Simulation summary

indium vanadium oxide (In3VO6) (#148) by DFT (r2SCAN) => volume per atom 12.4 Å^3/atom
double perovskite MgLaNaTeO6 by HSE06+D3 => volume per atom 11.7 Å^3/atom
magnesium selenite (#62) by hybrid DFT (HSE06) => volume per atom 11.4 Å^3/atom
yttrium tantalum nitride (YTa3N6) (#62) by DFT-LDA => volume per atom 11.8 Å^3/atom
Mo2BaTeO9 (#4) by r2SCAN+rVV10 => volume per atom 13.8 Å^3/atom [experimental value: volume = 14.07 Å³/atom (293 K, diffraction)]
PrLuO3 (Pnma) by DFT (r2SCAN) => volume per atom 14.5 Å^3/atom
Hg2AlB3C16N16 (#156) by HSE06+D3 => volume per atom 17.5 Å^3/atom
Gd-Mg-Cu compound GdMg2Cu (#63) by DFT (r2SCAN) => volume per atom 21.8 Å^3/atom
gold indium chromium selenide (Au3In20CrSe32) (#42) by r2SCAN+rVV10 => volume per atom 28.1 Å^3/atom
calcium copper oxide (CaCu2O2) (#141) by r2SCAN+U+rVV10 => volume per atom 12.7 Å^3/atom
protactinium antimonide (Pa3Sb4) (#220) by r2SCAN+rVV10 => volume per atom 27.4 Å^3/atom
Bi2SiO5 (Cmc21) by hybrid DFT (HSE06) => volume per atom 14.1 Å^3/atom
titanium aluminum nitride (Ti4AlN2) (#63) by DFT (r2SCAN) => volume per atom 12.5 Å^3/atom
Ca16N8BrF7 (P-1) by hybrid DFT (HSE06) => volume per atom 16.3 Å^3/atom
barium iron uranium oxide (Ba2FeUO6) (#225) by r2SCAN+U => volume per atom 14.7 Å^3/atom [experimental value: volume = 14.61 Å³/atom (diffraction)]
tantalum aluminum germanide (TaAlGe) (#43) by DFT (r2SCAN) => volume per atom 16.0 Å^3/atom
Ga2ZrCl6 (P21/c) by r2SCAN+rVV10 => volume per atom 26.5 Å^3/atom
MgTa11Si24 (C2) by DFT (r2SCAN) => volume per atom 14.5 Å^3/atom
RuV20Si4C7 (#35) by DFT (r2SCAN) => volume per atom 11.1 Å^3/atom
copper zinc tantalum nitride (CuZn8Ta15N32) (#5) by DFT (r2SCAN) => volume per atom 11.8 Å^3/atom
sodium nickel oxide (Na2Ni7O14) (#2) by r2SCAN+U => volume per atom 11.6 Å^3/atom
potassium zinc sulfide (K2ZnS2) (#72) by DFT (r2SCAN) => volume per atom 26.2 Å^3/atom
hafnium telluride (Hf5Te) (#12) by DFT (r2SCAN) => volume per atom 22.1 Å^3/atom
BiZrO4 (P-1) by DFT (r2SCAN) => volume per atom 13.3 Å^3/atom